{"compound": "SrS2", "space_group": "#140", "method": "rMS-RPBEl", "calculated minimum direct band gap [eV]": 2.580}
{"compound": "NiCuIn4", "space_group": "P4/mmm", "method": "r2SCAN+rVV10", "volume [Å3/atom]": 20}
{"compound": "Zr2HfCa3N6", "space_group": "#12", "method": "DFT-PBEsol", "E_form [eV per atom]": -1.7}
{"compound": "NiTiZr2", "space_group": "#123", "method": "hybrid DFT (HSE06)", "remark": "doubtful: it includes the strain energy of another functional's geometry", "E_form [eV per atom]": -0.1}
{"compound": "Ir5Ru", "space_group": "P4/mmm", "method": "SevenNet-l3i5 (machine-learned potential)", "volume [Å3/atom]": 14}
{"compound": "ordered Si0.5Ge0.125Sn0.375", "space_group": "#3", "method": "DFT (r2SCAN)", "DOS near EF (about ±0.2 eV) [states/eV per atom]": 0.015}
{"compound": "ZnPt2Y2", "space_group": "#71", "method": "DFT-PBEsol", "volume [Å3/atom]": 20}
{"compound": "V2ZrN", "space_group": "#129", "method": "MS-B86bl", "volume [Å3/atom]": 13}
{"compound": "tau-AlMn", "space_group": "#123", "system": "-2.4% equibiaxial strain in (110), other strain components zero", "method": "HSE03", "calculated band gap Eg [eV]": 0.0}
{"compound": "InAgTe2", "space_group": "#122", "method": "hybrid DFT (HSE06)", "volume [Å3/atom]": 34, "experiment": "volume = 33.02 Å³/atom (diffraction)"}
{"compound": "La4AsTe3", "space_group": "#65", "method": "DFT-PBEsol", "DOS near EF (about ±0.2 eV) [states/eV per atom]": 0.502, "modulus of rigidity (Hill average) [GPa]": 31.07, "Young's modulus E in the Hill approximation [GPa]": 80.15, "ν_VRH": 0.290, "polycrystalline P-wave velocity [km s⁻¹]": 3.972, "aggregate shear-wave velocity VS [km s⁻¹]": 2.161}
{"compound": "Ga2O3", "space_group": "R3m", "system": "-0.5% biaxial strain in the (0001) plane", "method": "DFT-PBEsol", "strain energy [meV/atom]": 0.861, "average in-plane stress (σxx + σyy)/2 (tensile > 0) [GPa]": -2.453}